DFT results

1. Y3TaO7 (space group Cmme): r2SCAN (remark: doubtful: it includes the strain energy of another functional's geometry) total-energy difference E − E_C2221 272.6 meV/atom
2. cubic LiMg₂Pt (space group Fm-3m, #225): PBEsol V/N 16 Å3/atom
3. trigonal Cd₂HgS₂Se (space group P3m1, #156), at 2 GPa: AM05 V/N 25 Å3/atom
4. cubic gold dioxide (space group Fd-3m, #227): PBEsol (remark: doubtful: it includes the strain energy of another functional's geometry) formation energy per atom 0.3 eV/atom
5. monoclinic Sb₄S₄BrI₃ (space group Pm, #6), -0.5% uniaxial strain along [001]: PBE+D3 (remark: doubtful) harmonic average of the effective mass of holes over crystal directions 1.306 m₀
6. cubic ZnFe₂S₄ (space group Fd-3m, #227): PBEsol V/N 15 Å3/atom
7. hexagonal W₂MoReS₈ (space group P-6m2, #187), at 1 GPa: rev-vdW-DF2 theoretical band gap 0.0 eV
8. tetragonal In₂GaAlN₄ (space group I-4, #82): PBE V/N 13 Å3/atom
9. Sr2ZrSnO6 (space group P4/mmm), at 3 GPa: rigid-ion Morse (force field) V/N 14 Å3/atom
10. tetragonal STO (space group I4/mcm, #140): PBE electron effective mass m* 0.61 m₀; vs measured: electron mass 1.5 m_e (single crystal, quantum oscillations)
11. AlBN2 (space group Cm): PBEsol minimum distance from B to its nearest neighbors 1.497 Å, distance from boron to the furthest atom in its first coordination sphere 1.509 Å
12. cuprite-type silver(I) oxide, -2.4% biaxial strain in the (001) plane: PBEsol theoretical band gap 0.0 eV; vs measured: unstrained Ag2O (Pn-3m): band gap 1.4 eV (direct, approximate)
13. rutile TiO2 (space group P42/mnm): r2SCAN (remark: without LO-TO splitting) highest phonon wavenumber at q = 0 (without LO–TO splitting) 811 cm^-1; vs measured: highest zone-centre phonon 826 cm⁻¹ (rutile, B2g, highest Raman-active mode)
14. trigonal Al₂GaNSb₂ (space group P3m1, #156): HSE06 theoretical band gap 0.0 eV
15. tetragonal Ba₂BiTaO₆ (space group P4/mmm, #123), at 4 GPa: LDA N(E) within ~0.2 eV of EF 0.112 states/eV per atom
16. trigonal Al₃NP₂ (space group P3m1, #156), -1.5% biaxial strain in the (0001) plane: r2SCAN frequency of the lowest Γ-point optical mode (negative values denote imaginary frequencies) 97.68 cm^-1
17. cubic BST50 (space group Fm-3m, #225): rSCAN V/N 12 Å3/atom
18. CdZnTiSe4 (space group I-4), +3% biaxial strain in the (001) plane: PBEsol V/N 26 Å3/atom
19. monoclinic HfNb₅N₆ (space group C2/m, #12): r2SCAN N(E) within ~0.4 eV of EF 0.344 states/eV per atom
20. BN, sheet, +1% biaxial strain in its plane: non-SCC DFTB+LJ (tight binding) E(ε) − E(0) 6.246 meV/atom, mean in-plane stress (σxx + σyy)/2 (negative in compression) 3.523 N/m
21. cubic CoNiO₂ (space group Fd-3m, #227): PW91 (remark: doubtful) N(E) within ~0.4 eV of EF 1.169 states/eV per atom
22. BiRuFe2O6 (space group R3): SevenNet-0 (machine-learned potential) bulk modulus B0 114 GPa
23. ZnSnO2 (space group P4/nmm): LDA (remark: doubtful: it includes the strain energy of another functional's geometry) formation energy per atom -1.4 eV/atom
24. molybdenum disulphide, 2D form, -1.6% biaxial strain in its plane: PBEsol ⟨dNN⟩ 2.381 Å, thickness between the outermost atoms 3.155 Å, minimum distance from Mo to its nearest neighbors 2.381 Å, distance from molybdenum to the furthest atom in its first coordination sphere 2.381 Å
25. GeZnSSe (space group Amm2): LDA V/N 19 Å3/atom
26. hexagonal In₂GaAlO₆ (space group P-6m2, #187): PBEsol electron effective mass m* 0.23 m₀
27. orthorhombic K₂CoFeF₇ (space group Imma, #74): r2SCAN largest atomic spin magnetic moment 4.270 μB
28. Al2SeS (space group P-6m2), +3% biaxial strain in the (0001) plane: LDA theoretical minimum direct band gap 1.580 eV
29. L12 scandium trialuminide: PBEsol N(E) within ~0.2 eV of EF 0.314 states/eV per atom, average electron speed at the Fermi level 7.425 10⁵ m/s
30. Zn4S2SeTe (space group Pmm2), -3% biaxial strain in the (010) plane, other dimensions held: Stillinger-Weber (force field) E(ε) − E(0) 27.93 meV/atom, average in-plane stress (tensile positive) -7.071 GPa
31. monoclinic Hf₃W₃C₅ (space group Cm, #8), +1% biaxial strain in the (001) plane: PBEsol N(E) within ~0.4 eV of EF 0.359 states/eV per atom, E(ε) − E(0) 3.541 meV/atom, average in-plane stress (tensile positive) 4.779 GPa
32. orthorhombic AgAu₂ (space group Cmmm, #65): TPSS V/N 18 Å3/atom